1. CuP4, (010) film, about 7 Å thick, with As for the outermost P: r²SCAN E_vac − E_F 4.8 eV
2. monoclinic SiZnZr2 (C2, no. 5), Hf_Zr defect (next to 3 Si and 4 Zn), site fraction 1/14: r²SCAN ΔE_sub 0.2 eV
3. monoclinic Co6NiTi5 (C2/m, no. 12), neutral V_Co defect (next to 5 Co, 2 Ni and 6 Ti), 24-atom supercell, elemental reference states: HSE06 (remark: doubtful: it includes the strain energy of another functional's geometry) ΔE_f 0.4 eV
4. tetragonal Al3Cu4W(110) surface (P4/mmm, no. 123), film 7.8 angstroms in thickness: EAM (force field) surface energy γ 1.6 J/m^2
5. monoclinic CuF5Hg (C2/m, no. 12), Al_Hg defect, site fraction 1/4: vdW-DF2 (remark: doubtful: it includes the strain energy of another functional's geometry) ΔE_sub -9.1 eV
6. Y3Sc2 (R-3m), neutral Sc vacancy, 35-atom cell: HSE06 density of states within about 0.4 eV of the Fermi energy 1.325 states/eV per atom
7. GeSiCSn (Pmm2), (100) surface, 5.4 Å film: PBEsol density of states within about 0.2 eV of the Fermi energy 0.461 states/eV per atom
8. orthorhombic ordered Cd0.5Zn0.5Se (Pmn21, no. 31), neutral V_Cd defect, calculated in a cell of 32 atoms: r²SCAN (remark: doubtful: the moment doesn't fit the electron count, so bands are partly filled on this k-mesh) theoretical widest band gap in the vicinity of the Fermi level 1.360 eV, theoretical energy gap between occupied and unoccupied states 0.000 eV; vs expt.: undoped Cd0.5Zn0.5Se (alloy, F-43m): band gap 2.1 eV (experimental value quoted from Adachi's 2009 compilation)